Crystal	Symmetry	System	Functional	Cell volume per atom [Å3/atom]	experiment
ZnCdO2	Cm	+2% biaxial strain in the (010) plane	PET-OMAD-S (machine-learned potential)	14.0	-
CdZnSe2	R3m	+4.5% biaxial strain in the (0001) plane	Stillinger-Weber (force field)	26.5	-
Ga3As2Sb	#156	-2% biaxial strain parallel to (0001)	PBE	25.0	-
cesium hexafluoronickelate(IV) (Cs2NiF6)	#225	-	CHGNet 0.3.0 (machine-learned potential)	20.5	-
CsRbPb2Br6	#123	-	SevenNet-0 (machine-learned potential)	43.1	-
MgSc2Ga2	#127	+1.5% biaxial strain parallel to (001)	r2SCAN	20.1	unstrained MgSc2Ga2 (P4/mbm): volume = 20.07 Å³/atom (293 K, diffraction)
GaAlNP	P3m1	-3% biaxial strain in the (0001) plane	PET-OMat-S+D3(BJ) (machine-learned potential)	14.3	-
Co3Ge2S2	#166	-	PBEsol	13.2	-
LaYP2	P4/mmm	-	PBEsol	24.4	-
anhydrite (calcium sulfate)	#63	-0.5% biaxial strain parallel to (100)	optB88-vdW	12.7	unstrained CaSO4 (Cmcm): volume = 12.76 Å³/atom (diffraction)
HfCoGe2Si2	#160	-	PW91	16.7	-
InB3N2P2	Pmm2	-	LDA	13.9	-
Bi2RuAlO6	#225	at 6 gigapascals	PET-OMat-S (machine-learned potential)	11.3	-
Hf3Ti5N8	Pmmm	+0.8% uniaxial strain along [100]	PET-OMAD-S (machine-learned potential)	10.2	-
TlTaO4	#36	-	PBE	14.3	-
delafossite CuRhO2	#166	-1.5% biaxial strain parallel to (0001)	PBEsol	11.3	unstrained CuRhO2 (R-3m): volume = 11.71 Å³/atom (diffraction)